Simulation summary

Calculations on CuBiSb [I4mm] with DFT-LDA (remark: doubtful) yield a density of states within about 0.2 eV of the Fermi level of 0.455 states/eV per atom and a mean Fermi velocity of 9.551 10⁵ m/s.
With DFT-LDA, we obtain for Bi2O3 [R3m] an energy of formation of -1.1 eV per atom. As measured, Bi2O3 (P21/c) has a formation enthalpy of -578 kJ/mol (298 K).
Calculations on Ru6Al5Si [Cmmm] with r²SCAN yield a density of 8.144 g/cm³, a mean distance to the nearest neighbour of 2.543 Å, a lattice constant a of 4.198 Å, a lattice constant b of 12.60 Å, a lattice constant c of 5.934 Å and a mean distance from the Si site to its 8 nearest neighbours of 2.532 Å.
With PBEsol+D3(BJ), we obtain for α-cristobalite GeO2 [P4_12_12] a hole mass (harmonic mean over directions) of 2.441 m_e.
With SCAN+rVV10, we obtain for TaPtGe [Pnma] (remark: doubtful: it includes the strain energy of another functional's geometry) an energy of formation of -0.6 eV per atom.
Calculations on InVO4 [I41/a] (+3% shear strain between [100] and [001]) with rMS-RPBEl yield a mean electron mass of 1.06 electron masses.
Calculations on Ta4IrRhCo2 [Amm2] with GGA-PBEsol yield an energy of formation of -0.3 eV per atom.
Calculations on ZrSnS2Se2 [P-3m1] (using the TiSnS2Se2 cell parameters) with rev-vdW-DF2 yield a computed band gap of 0.2 eV.
With PET-OMat-S (machine-learned potential), we obtain for Lu4ScGa5 [P4/mmm] a bulk modulus of 65 GPa.
Calculations on Sc2ZnSnN4 [Pm] with GGA-PBEsol yield a shear modulus (Hill average) of 47.18 GPa, a Young's modulus (Hill average) of 127.0 GPa, a Poisson's ratio (Hill average) of 0.346, a longitudinal speed of sound in a polycrystal of 6.356 km/s and a transverse speed of sound in a polycrystal of 3.083 km/s.
Calculations on Ta6Pt7 [R-3m] with DFT-LDA yield a density of states within about 0.4 eV of the Fermi level of 0.789 states/eV per atom.
Calculations on Ta2Te3 [C2/m] with r²SCAN+D3(BJ) yield a volume of 26 Å³ per atom. In experiments on it, the volume is 25.83 Å³/atom (diffraction).
With mBEEF, we obtain for C5H8F4N2O [C2/c] (at 2 GPa) a computed smallest direct gap of 4.987 eV.
With GGA-PBEsol, we obtain for ZnSe [P6_3/mmc] a bulk modulus of 82 GPa. Experiment gives ZnSe (F-43m) a bulk modulus of 64.9 GPa (polycrystal, ultrasonic pulse-echo overlap).
Calculations on YPO4 [P6_222] with evGW@r²SCAN yield a computed band gap of 8.2 eV. Measurements on YPO4 (I41/amd) find a band gap of 8.1 eV.
With r²SCAN+rVV10, we obtain for Fe3Cd [Pm-3n] a computed band gap of 0.0 eV.
Calculations on In4Al2N3As3 [P3m1] with mBEEF yield a density of states within about 0.4 eV of the Fermi level of 0.104 states/eV per atom.
With N12, we obtain for Rh5Cu4 [I4/mmm] (remark: doubtful: it includes the strain energy of another functional's geometry) an energy of formation of 0.1 eV per atom.
Calculations on double perovskite Ca2LaNbO6 (under uniaxial strain of -0.5% in the [001] direction) with r²SCAN yield a lattice constant a of 5.651 Å, a lattice constant b of 6.009 Å, a lattice constant c of 9.907 Å, a density of 4.856 g/cm³, a mean distance to the nearest neighbour of 2.099 Å and a shortest distance from Nb to its first shell of neighbours of 1.981 Å.
Calculations on Ni2AuIn2 [P3m1] with MACE-MPA-0 (machine-learned potential) yield an energy of formation of -0.2 eV per atom.
With B3PW91, we obtain for wurtz-kesterite Ag2ZnSiS4 (uniaxial [001] strain of +1.5%, laterally clamped) a computed smallest direct gap of 3.324 eV. In experiments on unstrained Ag2ZnSiS4 (monoclinic, Pc), the band gap is 3.28 eV (direct).
With r²SCAN, we obtain for MnCo2Ge [Fm-3m] (remark: doubtful: two programs disagree under PBEsol) an extinction coefficient at 589 nm of 1.401.
Calculations on Hf4AuGeC2 [P-6m2] (+3% (0001) biaxial strain, out-of-plane dimension fixed) with MVS yield a density of states within about 0.2 eV of the Fermi level of 0.435 states/eV per atom.
Calculations on BaSrH2Br4 [P1] (P1 order with 58% unlike pairs) with HSE yield a computed band gap of 5.8 eV.